[vdW-DF3-opt2] η-TiNi3 (space group P6_3/mmc, No. 194): volume = 11.5 Å³ per atom [lab value: volume 11.67 Å³/atom (diffraction)]
[revPBE] antifluorite Li2Se (space group Fm-3m): energy of formation = -1.23 eV per atom [lab value: formation enthalpy -442.3 kJ/mol (calorimetry)]
[HSE06+D3] tantalum tetrachloride (space group C2/m, No. 12): energy of formation = -1.48 eV per atom [lab value: formation enthalpy -705 kJ/mol (monoclinic, 298 K)]
[r2SCAN0] cesium tetrachlorocuprate (space group Pnma, No. 62): spin moment of Cu = 0.74 μB
[HSE06] Be (space group P63/mmc): volume = 7.9 Å³ per atom [lab value: volume 8.11 Å³/atom (diffraction)]
[r²SCAN] NaCaB5O6(OH)6·5H2O (space group P-1): isotropic shear modulus = 18.7 GPa, isotropic Young's modulus = 48.4 GPa, isotropic Poisson's ratio = 0.293, elastic constant C11 = 81.8 GPa, elastic constant C12 = 18.8 GPa, elastic constant C13 = 20.2 GPa
[LDA] alpha-arsenic telluride (space group C2/m, No. 12): volume = 26.8 Å³ per atom [lab value: volume 28.47 Å³/atom (diffraction)]
[optB88-vdW] cuprostibite (dicopper antimonide): volume = 16.8 Å³ per atom [lab value: volume 16.28 Å³/atom (diffraction)]
[r²SCAN] rutile CrO2 (space group P42/mnm): energy of formation = -2.20 eV per atom [lab value: formation enthalpy -599 kJ/mol (298 K, thermochemical tables)]
[revPBE+D3] zinc selenide: highest phonon at Γ with LO-TO splitting = 253 cm⁻¹, LO phonon at Γ = 253 cm⁻¹ [lab value: zone-centre LO phonon 252 cm⁻¹]
[vdW-DF3-opt2] GdAgGe (space group P-62m, No. 189): lattice constant a = 7.166 Å, lattice constant c = 4.223 Å [lab value: a = 7.165, c = 4.234 Å (diffraction)]
[LAK] chromium arsenide (space group Pnma, No. 62): bulk modulus = 94 GPa
[PBEsol] Li2In2GeS6 (space group Cc, No. 9): lattice constant a = 12.158 Å, lattice constant b = 7.089 Å, lattice constant c = 12.120 Å, cell angle β = 110.38 degrees [lab value: a = 12.165, b = 7.084, c = 12.131 Å (single crystal, 296 K, single-crystal diffraction, on the paper's own axes)]
[revTPSS] Cr5B3 (space group I4/mcm): spin moment of Cr = 0.00 μB
[r²SCAN] SnP2S6 (space group R3, No. 146): energy of formation = -0.36 eV per atom
[r2SCAN-L] rocksalt hafnium carbide: lattice constant a = 4.651 Å [lab value: a = 4.64 Å]
[revPBE] ErPdBi (space group F-43m): volume = 25.5 Å³ per atom
[PBEsol] half-Heusler YNiSb: lattice constant a = 6.269 Å [lab value: a = 6.312 Å (diffraction)]
[AM05] cubic potassium cobalt fluoride (remark: in its own antiferromagnetic order): net moment = 0.00 μB per atom
[rev-vdW-DF2] Mn3Sn (space group P6_3/mmc, No. 194): lattice constant a = 5.449 Å, lattice constant c = 4.335 Å [lab value: a = 5.674, c = 4.537 Å (Ni3Sn (D0_19) type, Sn-saturated at 475-635 C, X-ray diffraction)]
[HSE06] B20 PdGa: lattice constant a = 4.911 Å [lab value: a = 4.88 Å (FeSi type (B20))]
[DD-r2SCANH with spin-orbit coupling] Na2In2SiS6 (space group Cc, No. 9), on the r2SCAN structure: theoretical least direct gap = 4.36 eV [lab value: band gap 3.27 eV (monoclinic)]
[HSE06+D3] Ca2Mg5Si8O22(OH)2 (space group C2/m): theoretical least direct gap = 7.02 eV
[LDA] PrRu4P12 (space group Im-3) (remark: 4f moments left out): net moment = 0.00 μB per atom
[revTPSS] AgAuTe4 (space group P2/c): isotropic shear modulus = 20.3 GPa, isotropic Young's modulus = 51.2 GPa, isotropic Poisson's ratio = 0.258, elastic constant C11 = 59.8 GPa, elastic constant C12 = 29.0 GPa, elastic constant C13 = 20.7 GPa
[PBEsol] L12 TiRh3: volume = 13.7 Å³ per atom [lab value: volume 13.96 Å³/atom (diffraction)]
[HSE06+D3] iron pyroborate (space group P-1, No. 2) (remark: D3 may have made this false): theoretical least direct gap = 3.59 eV [lab value: band gap 3.6 eV (absorption edge from diffuse reflectance)]
[MS2] ScCu2 (space group I4/mmm, No. 139): volume = 14.7 Å³ per atom
[AM05] cubic trivanadium silicide: isotropic shear modulus = 53.0 GPa, isotropic Young's modulus = 147 GPa, isotropic Poisson's ratio = 0.385, elastic constant C11 = 252 GPa, elastic constant C12 = 193 GPa, elastic constant C13 = 193 GPa [lab value: Young's modulus 213 GPa (ultrasonic), Poisson's ratio 0.298, C11 287.3 GPa (A15, single crystal, 298 K), C12 151 GPa (A15, single crystal, 77 K)]
[vdW-DF2] Th3P4-type La3Se4: net moment = 0.00 μB per atom
[revPBE+D3] TiAu2 (space group I4/mmm): lattice constant a = 3.388 Å, lattice constant c = 8.474 Å [lab value: a = 3.419 Å]
[optB88-vdW] RbPb2Cl5 (space group P21/c): lattice constant a = 9.013 Å, lattice constant b = 7.999 Å, lattice constant c = 12.559 Å, cell angle β = 90.20 degrees